How well do first-principles methods describe C4H6Cl2N2OV (P-1)?

Volume. Measurements give 13.76 Å³/atom (120 K, diffraction). Calculations give 13.31 Å³/atom with PET-OMat-S+D3(BJ) (machine-learned potential), 12.86 Å³/atom with r2SCAN+D3(BJ), 13.64 Å³/atom with HSE06+D3, 12.63 Å³/atom with r2SCAN+rVV10 and 13.01 Å³/atom with rVV10.